C9H5BrO2 (P21): theory against experiment

Volume
- calculated, r2SCAN+rVV10: 10.73 Å³/atom
- expt.: 11.31 Å³/atom (193 K, diffraction)